Computed values

Q: What does DFT (PBE) give for Mg3ZnSi4N8 in P1, No. 1 (remark: doubtful: it includes the strain energy of another functional's geometry)?
A: The energy of mixing from ZnSiN2 and MgSiN2 in the Pna21 structure is 0.009 meV/atom.

Q: What does DFT (PBE) give for titanium at the zirconium position in ordered Hf0.5Zr0.5O2 in P-4m2, No. 115 (1/4 substitution)?
A: The substitution energy is 1.47 eV.

Task: estimate the DFT (PBE) result for Ge2Sc2SeTe4 in Cm, No. 8.
Answer: formation energy -0.77 eV per atom

In the lab, GeO2 (P41212) shows a = 4.99, c = 7.06 Å (α-cristobalite type). In the lab, GeO2 (rutile structure, P42/mnm) shows a density of 6.279 g/cm³ (298 K).
Q: What does DFT (r2SCAN) give for alpha-cristobalite GeO2 in P4_12_12, No. 92?
A: The lattice constant a is 4.983 Å, the lattice constant c is 7.114 Å, the density is 3.935 g/cm³, the mean distance to the nearest neighbour is 1.744 Å and the shortest distance between two atoms is 1.744 Å.

Task: estimate the GLLB-SC result for a two-dimensional crystal of W2SSe2Te in Cm, No. 8 (1 ML).
Answer: hole mass (harmonic mean over directions) 0.474 m_e

Q: What does PET-OMAD-S (machine-learned potential) give for In substituting for Ir in Ir2Pd in I4/mmm (1 in 18)?
A: The substitution energy is 0.06 eV.

In experiments on bulk MgTi2O5 (pseudobrookite, Cmcm), the band gap is 3.4 eV.
Task: estimate the DFT (r2SCAN) result for the (0 0 1) facet of pseudobrookite MgTi2O5 (film 15.0 angstroms in thickness).
Answer: calculated band gap 2.69 eV

Q: What does DFT (PBE) give for the (11-20) facet of Li4Mg2AuGa in R3m, No. 160 (film 9.2 angstroms in thickness)?
A: The mean distance to the nearest neighbour is 2.743 Å, the distance between the film's outermost nuclei is 7.704 Å and the shortest distance between two atoms is 2.679 Å.

Task: estimate the DFT (LDA) result for a two-dimensional crystal of Zr3S4Se2 in C2/m, No. 12 (2L).
Answer: cleavage energy 0.26 J/m²

When CdTe (F-43m) is measured, the electron affinity is 4.28 eV.
Task: estimate the r²SCAN+rVV10 result for the (10-10) surface of wurtzite CdTe in P63mc (12.1 Å film).
Answer: electron affinity 4.02 eV

Q: What does DFT (PBE) give for PtAuBiSn in P3m1, No. 156 (remark: doubtful: the cell and its end members may not have kept one structure)?
A: The energy of mixing from Pt2BiSn and Au2BiSn in the P-6m2 structure is -2.130 meV/atom.

Task: estimate the DFT (PBE) result for the (10-11) facet of RuIr in R-3m, No. 166 (film 9.4 angstroms in thickness).
Answer: work function 5.09 eV

Q: What does SevenNet-l3i5+D3(BJ) (machine-learned potential) give for Mg6CdHgZn4O12 in P1?
A: The volume is 12.8 Å³ per atom.

Q: What does DFT (PBEsol) give for the (10-10) facet of TiCoSi in P-62m, No. 189 (film 20.6 angstroms in thickness)?
A: The mean distance to the nearest neighbour is 2.386 Å, the distance between the film's outermost nuclei is 19.56 Å and the shortest distance between two atoms is 2.270 Å.

Task: estimate the RPBE result for the (1 1 0) facet of zinc-blende GaBi (film 9.0 angstroms in thickness).
Answer: electron affinity 3.79 eV

As measured, ZrC (Fm-3m) has a work function of 3.8 eV.
Task: estimate the DFT (PBEsol) result for the (0 0 1) facet of B1 ZrC (film 9.3 angstroms in thickness).
Answer: work function 3.99 eV

Task: estimate the DFT (PBEsol) result for the (111) surface of L12 Fe3Pt in Pm-3m (8.5 Å film).
Answer: magnetic moment 2.14 μB per atom

Q: What does DFT (LDA) give for a sheet of CuSnO2 in P4mm (1 layer)?
A: The cleavage energy is 0.24 J/m².

Q: What does DFT (PBE) give for the (0 1 0) facet of TiAl2 in Cmmm, No. 65 (film 12.1 angstroms in thickness)?
A: The mean distance to the nearest neighbour is 2.729 Å, the distance between the film's outermost nuclei is 10.33 Å and the shortest distance between two atoms is 2.683 Å.

Task: estimate the PET-MAD-S 1.6 (machine-learned potential) result for the (0 0 1) facet of SnF2 in P4_12_12, No. 92 (film 8.5 angstroms in thickness).
Answer: surface energy 0.10 J/m²

Q: What does DFT (PBE) give for a thin (10-10)-oriented layer of Zn (ca. 12 Å thick)?
A: The lattice constant a is 2.656 Å, the lattice constant b is 4.904 Å and the mean distance to the nearest neighbour is 2.656 Å.

Q: What does DFT (PBEsol) give for a thin (001)-oriented layer of NiFe (~9 Å thick ({10-10} of the parent hexagonal lattice))?
A: The magnetic moment is 1.69 μB per atom.

Task: estimate the DFT (PBEsol) result for In3PSb2 in P3m1, No. 156.
Answer: elastic constant C33 90.80 GPa, elastic constant C44 20.01 GPa, Poisson's ratio (Hill average) 0.301 and Vickers hardness (empirical estimate) 3.342 GPa

Q: What does DFT (LDA) give for a thin (010)-oriented layer of CaSb2 (around 9 angstroms thick, outermost calcium swapped out for barium)?
A: The work function is 3.04 eV.